Calculated properties

Task: estimate the r2SCAN meta-GGA result for Ir2ScHf (No. 131).
Answer: volume per atom 17.1 Å³/atom

Task: estimate the r2SCAN meta-GGA result for 21R-carborundum (No. 160) (at 2 GPa).
Answer: volume per atom 10.2 Å³/atom
In the lab, SiC (P3m1) at ambient pressure shows a volume of 10.34 Å³/atom (diffraction).

Q: What does GAM give for AuBaO2 (No. 65)?
A: The bulk modulus K is 67 GPa.

Q: What does EAM (force field) give for PdTa (No. 129) (-2% axial strain in the [100] direction)?
A: The volume per atom is 17.1 Å³/atom.

Q: What does DFT-LDA give for SOI2 (No. 11) (remark: doubtful)?
A: The bulk modulus K is 26 GPa.

Q: What does r2SCAN meta-GGA give for FeAcLiH6 (No. 156)?
A: The calculated E_gap is 1.12 eV.

Task: estimate the DFT (PBEsol) result for Ag5PO4F2 (No. 38) (under uniaxial strain of +3% in the [100] direction, other dimensions fixed).
Answer: calculated E_gap 0.00 eV

Task: estimate the r2SCAN meta-GGA result for MnHfSb (No. 129) (in the TiMnSb lattice).
Answer: DOS within ~0.2 eV of EF 0.532 states/eV per atom

Task: estimate the DFT (PBEsol) result for HfSi2O6 (No. 5).
Answer: volume per atom 15.5 Å³/atom

Task: estimate the r2SCAN meta-GGA result for Cu5Lu (No. 191) (in the LuNi5 lattice).
Answer: mean nearest-neighbour (NN) spacing 2.457 Å and Cu-site bond distance averaged over the first neighbor shell 2.395 Å

Task: estimate the HSE06 hybrid DFT result for InAg2SbSe4 (No. 119) ((001) plane strained biaxially by -0.5%).
Answer: DOS within ~0.2 eV of EF 0.159 states/eV per atom

Q: What does SevenNet-0 (machine-learned potential) give for ScCa2SbO6 (No. 225) (remark: without LO-TO splitting)?
A: The maximum zone-center phonon frequency (no LO-TO splitting) is 834 cm^-1.

Q: What does r2SCAN meta-GGA give for Fe8PtPdCo2 (No. 12)?
A: The longitudinal sound speed in the polycrystalline material is 5.184 km/s, the polycrystalline shear wave velocity is 2.447 km/s and the θD^el is 354.1 K.

Task: estimate the HISS+SOC result for AuPb (P63/mmc).
Answer: lowest optical phonon frequency at Γ (imaginary shown as negative) 56.65 cm^-1

Q: What does PET-OMat-S (machine-learned potential) give for La4PtZn2Pd (Pmm2)?
A: The ΔEf is -0.64 eV per atom.

Q: What does DFT-LDA give for CsSbF4 (C2)?
A: The calculated direct gap Eg,dir is 4.298 eV.

Task: estimate the r2SCAN meta-GGA result for pyrochlore Lu2V2O7 (Fd-3m).
Answer: theoretical density 7.675 g/cm^3, mean nearest-neighbour (NN) spacing 1.991 Å, unit cell dimension a 9.919 Å and mean distance between the vanadium site and the 6 closest atoms 1.932 Å
When it is measured, a = 9.937 Å (powder XRD).

Q: What does DFT-LDA give for In2NP (No. 8)?
A: The ΔEf is -0.17 eV per atom.

Task: estimate the MGGAC result for Nb6Mg3O11 (No. 164) ((0001) plane strained biaxially by -0.75%).
Answer: calculated E_gap 0.57 eV

Task: estimate the r²SCAN+D4 result for C14H12N2O4 (P-1) (remark: doubtful).
Answer: hole effective mass mh* harmonically averaged over directions 4.008 m₀

Q: What does DFT (PBEsol) give for ZrMnPt2 (Pmmm) (remark: not the ground state)?
A: The magnetic moment per atom is 0.00 μB per atom.

Q: What does MACE-MPA-0 (machine-learned potential) give for MnCoZrSi2 (I-4m2)?
A: The ΔEf is -0.70 eV per atom.

Q: What does GFN1-xTB (tight binding) give for Zr3SnS4Se4 (No. 156) (remark: doubtful: it relaxed to a cell whose proportions differ from the given one's by over 8%)?
A: The bulk modulus K is 45 GPa.

Task: estimate the B1WC result for C5H6O2 (No. 14) (at 3 GPa).
Answer: calculated E_gap 3.81 eV

Task: estimate the MACE-MPA-0 (machine-learned potential) result for Mg5OSe4 (Immm).
Answer: lowest optical phonon frequency at Γ (imaginary shown as negative) -227.2 cm^-1

Task: estimate the GLLB-SC result for Zr2HfSe6 (No. 163) ((0001) plane strained biaxially by +1%).
Answer: average electron effective mass 0.58 m₀

Q: What does HSE06 hybrid DFT give for PtS (P42/m) (+2% biaxial strain in the (100) plane, other dimensions held)?
A: The calculated E_gap is 1.11 eV.
Experimentally, unstrained PtS (P42/mmc) has an optical gap of 0.8 eV (300 K, direct).

Task: estimate the r2SCAN meta-GGA result for Rh3CoP4S4 (No. 146).
Answer: ΔEf -0.78 eV per atom

Task: estimate the PBEsol+DMFT result for CoRu3W4 (No. 139) (in the Ta4Ru3Co lattice).
Answer: largest persistent d-electron local moment in the paramagnet 1.204 Bohr magnetons, maximum equal-time d-shell moment 1.709 Bohr magnetons and QP mass enhancement 2.257

Task: estimate the r²SCAN+rVV10 result for MgCo2RhSc4 (No. 166) (remark: doubtful: a missing or small moment may come from starting with too little spin, or none).
Answer: DOS within ~0.2 eV of EF 0.382 states/eV per atom

Q: What does WC give for Ta2TiSiC4 (No. 160)?
A: The DOS within ~0.2 eV of EF is 0.229 states/eV per atom.

Q: What does DFT (PBEsol) give for rock-salt indium mononitride (No. 225) (remark: doubtful: the gap is so narrow that the bands may be crossed or inverted)?
A: The calculated direct gap Eg,dir is 0.930 eV.
When InN (P63mc) is measured, the band gap is 0.7 eV (photoluminescence).